Computed values

formula, space group, case, functional, remark, calculated band gap Eg [eV], measured
Cd3Se2Te, Cmc21, -, HSE06@PBE, -, 1.46, -
ordered ZnSe0.5Te0.5, P3m1, under 8 GPa pressure, DFT-LDA, -, 0.55, "ZnSe0.5Te0.5 (alloy, F-43m) at ambient pressure: band gap 2.3 eV"
AlGaNP, P3m1, uniaxially strained by -1.2% along [11-20], revTPSS, -, 0.00, -
MnCdTe2, Cm, "(001)-plane biaxial strain: +1.5%, cell clamped out of plane", PBEsol0, "doubtful: the step to a band edge, which was taken from another method's bands, may not hold here", 2.70, "unstrained MnCdTe2 (alloy, F-43m): band gap 2.1 eV (293 K, optical absorption edge)"
willemite-II silicon nitride, I-43d, uniaxially strained by -2% along [111], HSE06@PBE, -, 5.40, unstrained Si3N4 (amorphous): band gap 5.0 eV (approximate value)
rutile MgF2, P42/mnm, -, GGA-PBE, -, 7.11, "optical gap 11.8 eV (single crystal, approximate one-photon absorption edge)"
ordered WSe1.5S0.5, Cm, -, HSE06@PBE, -, 1.31, -
Al4SiO8, C2/m, under 1.5 GPa pressure, r²SCAN, -, 5.60, "Al4SiO8 (mullite, Pbam) at ambient pressure: band gap 7.7 eV (single crystal, electron energy loss)"
Sr2HfPbO6, I4/m, -, HSE, -, 3.90, -
NiCu2Zn, P4/mmm, +1.5% uniaxial strain along [001], GGA-PBE, -, 0.00, -
Zr3HfCN3, P3m1, "+1.5% shear, axes [1-100] and [0001]", r²SCAN, -, 0.00, -
ZrWS4, P-3m1, -, HSE, -, 0.00, -
OsSb2, Pnnm, -2% uniaxial strain along [100], GLLB-SC, -, 0.53, "unstrained OsSb2 (Pnnm): optical gap 0.21 eV (at 298 K, by diffuse reflectance)"
SnHfS4, P2/m, +1.5% isotropic strain within the (100) plane, PBE+D3(BJ), -, 0.00, -
lanthanum yttrium oxide (LaYO3), P3m1, under 2.5 GPa pressure, GW (G0W0 from PBE), -, 5.68, -
cubic perovskite lead metagermanate, -, "+2% strain along the [001] axis, no transverse cell relaxation", SCAN, -, 0.00, "PbGeO3 (phase not stated): optical gap 3.94 eV (powder, nanostructure, flower-like microstructures of nanorods 100-300 nm wide, optical absorption edge)"